At the MACE-MPA-0 (machine-learned potential) level, CaLu2ZrCu4 (space group R-3m) (+1.5% uniaxial strain along [0001]) shows a V/N of 19.9 Å³/atom.
At the PBE level, ZnCdSeTe (space group R3m) ((0001) biaxial strain, ε = -0.8%) shows a V/N of 29.1 Å³/atom.
According to PBE, Fe$_2$W$_3$C (space group P4$_1$32) has a formation energy of 0.04 eV/atom.
According to optB88-vdW, cubic perovskite SrTaO3 (space group Pm-3m) has a V/N of 13.3 Å³/atom.
According to PBEsol, NbFeBa$_2$O$_6$ (space group P4/mmm) (remark: not the ground state) has a B$_0$ of 139 GPa.
At the PBE level, CsSrCl3 (space group P1) shows a longest Cl–neighbour distance in the first coordination sphere of 2.860 Å.
According to PET-MAD-S 1.6+D3(BJ) (machine-learned potential), Ga$_3$Fe (space group P4$_2$/mnm) ((001) biaxial strain, ε = +3%) has an E$_{strain}$ of 14.58 meV/atom and a mean in-plane normal stress in the tension-positive convention of 5.150 GPa.
At the PBEsol level, Ge$_2$SnSiO$_8$ (space group P1) ((001) biaxial strain, ε = -1.5%) shows a V/N of 16.7 Å³/atom.
According to PBE, ScVLi$_2$O$_4$ (space group P2/m) has a net spin moment of 0.25 Bohr magnetons per atom.
According to PBE+D3(BJ), TiHfBr$_8$ (space group P2) (remark: doubtful) has a direction-averaged hole mass m$_h$ (harmonic mean) of 1.183 mₑ.
At the LDA level, HfCrN2 (space group P4/mmm) shows a DOS within ~0.2 eV of E$_F$ of 0.369 states/eV per atom, an average v$_F$ of 5.546 10⁵ m/s, a spin polarization P close to the Fermi level of 13.79 % and a maximum site-projected spin moment of 2.612 Bohr magnetons.
According to PBEsol, rutile-type ZrO2 (space group P42/mnm) (remark: doubtful: it includes the strain energy of another functional's geometry) has a formation energy of -3.47 eV/atom. When ZrO2 (phase not stated) is measured, the formation enthalpy is -1098.2 kJ/mol.
According to PBEsol, AlGaTi$_2$ (space group Cmmm) ((100) biaxial strain, ε = +1.5%) has a theoretical E$_{gap}$ of 0.00 eV.
At the MACE-MPA-0 (machine-learned potential) level, SnCuAuIn (space group P3m1) shows a C$_{44}$ of 26.04 GPa, a Poisson's ratio from the Hill-averaged bulk and shear moduli of 0.376, a polycrystalline longitudinal sound velocity of 3.141 km/s, a transverse sound velocity v$_t$ of the polycrystalline aggregate of 1.401 km/s and a Θ$_D$ (elastic) of 169.8 K.
According to SevenNet-0+D3(BJ) (machine-learned potential), In$_2$PAs (space group R3m) (remark: without LO-TO splitting) has a highest optical phonon frequency at Γ of 302 cm-1.
According to r2SCAN+D3(BJ), Mo$_3$WSeTe$_7$ (space group Pm) ((001) biaxial strain, ε = +0.8%) has a cell parameter a of 6.290 Å, a lattice parameter b of 3.495 Å, a unit-cell edge length c of 13.80 Å, a mass per unit volume of 7.908 g/cm³, an average nearest-neighbor distance of 2.713 Å and a d$_{min}$(Te–first shell) of 2.697 Å.
At the LDA level, fluorite-type CuAl$_2$ (space group Fm$\bar{3}$m) ((001) biaxial strain, ε = -1%) (remark: without LO-TO splitting) shows a highest optical phonon frequency at Γ of 309 cm-1.
At the r2SCAN level, W3Mo5 (space group C2) shows a cell parameter a of 5.472 Å, a lattice parameter b of 17.87 Å, a unit-cell edge length c of 2.744 Å, a mass per unit volume of 13.55 g/cm³, an average nearest-neighbor distance of 2.733 Å and a cell angle beta (conventional cell) of 109.5 deg.
At the LDA level, hexagonal close-packed Os ((11$\bar{2}$0) biaxial strain, ε = +2%) shows a DOS within ~0.2 eV of E$_F$ of 0.615 states/eV per atom, an average v$_F$ of 7.806 10⁵ m/s, an E$_{strain}$ of 31.62 meV/atom and a mean in-plane normal stress in the tension-positive convention of 17.82 GPa.
At the PBEsol level, Pt$_4$CoFe$_3$ (space group C2/m) shows a DOS within ~0.2 eV of E$_F$ of 0.656 states/eV per atom, a spin polarization P close to the Fermi level of -40.03 % and a maximum site-projected spin moment of 3.055 Bohr magnetons.
At the PBEsol level, Mo$_2$WN$_3$ (space group P6$_3$/mmc) shows a V/N of 9.9 Å³/atom.
According to PET-OMat-S (machine-learned potential), Te$_2$P$_2$O$_9$ (space group Cc) (+0.5% uniaxial strain parallel to [100]) has a V/N of 13.9 Å³/atom. Experimentally, unstrained Te2P2O9 (Cc) has a volume of 13.21 Å³/atom (298 K, diffraction).
At the r2SCAN level, MoSSe (space group P3m1) (remark: doubtful: it includes the strain energy of another functional's geometry) shows an energy relative to the P$\bar{6}$m2 ordering of -2.340 meV/atom.
At the PBE+U level, VRbCsO$_3$ (space group Cmce) shows a net spin moment of 0.00 Bohr magnetons per atom.
At the PBE level, Al$_2$NiCo (space group P4/mmm) (applied [100]–[001] shear of +4.5%) shows a net spin moment of 0.14 Bohr magnetons per atom.
According to SevenNet-l3i5 (machine-learned potential), SnPb$_4$S$_4$Se (space group R3m) ((11$\bar{2}$0) biaxial strain, ε$_∥$ = -2.4%, ε$_⊥$ = 0) has an E$_{strain}$ of 12.31 meV/atom and a mean in-plane normal stress in the tension-positive convention of -3.187 GPa.
At the SevenNet-l3i5 (machine-learned potential) level, ScAlAs2 (space group P4/mmm) shows a C$_{44}$ of 22.73 GPa, a Poisson's ratio from the Hill-averaged bulk and shear moduli of 0.340, a polycrystalline longitudinal sound velocity of 5.131 km/s, a transverse sound velocity v$_t$ of the polycrystalline aggregate of 2.529 km/s and a Θ$_D$ (elastic) of 311.8 K.
According to PBE, ZrTiO4 (space group C2/m) (-1% biaxial strain in the (001) plane) has a cell parameter a of 10.88 Å, a lattice parameter b of 3.879 Å, a unit-cell edge length c of 7.871 Å, a mass per unit volume of 4.329 g/cm³, an average nearest-neighbor distance of 1.979 Å and a d$_{min}$(Ti–first shell) of 1.947 Å. In the lab, unstrained ZrTiO4 (orthorhombic, Pbcn) shows a density of 5.15 g/cm³ (theoretical density from unit cell).
According to PBE, Hf$_5$CN$_4$ (space group R$\bar{3}$m) ((0001) biaxial strain, ε = -2.4%) has a DOS within ~0.2 eV of E$_F$ of 0.262 states/eV per atom, an E$_{strain}$ of 21.71 meV/atom and a mean in-plane normal stress in the tension-positive convention of -12.44 GPa.
According to PBEsol, Pb$_4$SSe$_3$ (space group R$\bar{3}$m) (+2% uniaxial strain parallel to [11$\bar{2}$0]) has an E$_{strain}$ of 1.956 meV/atom and a σ (uniaxial, tension positive) of 1.153 GPa.
At the r2SCAN level, Hg$_4$CBr$_4$ (space group I4/mmm) (remark: doubtful) shows a DOS within ~0.2 eV of E$_F$ of 0.135 states/eV per atom.
At the EAM (force field) level, Mo$_3$W$_3$Ta (space group Cm) ((001) biaxial strain, ε = +0.5%) shows a V/N of 16.2 Å³/atom.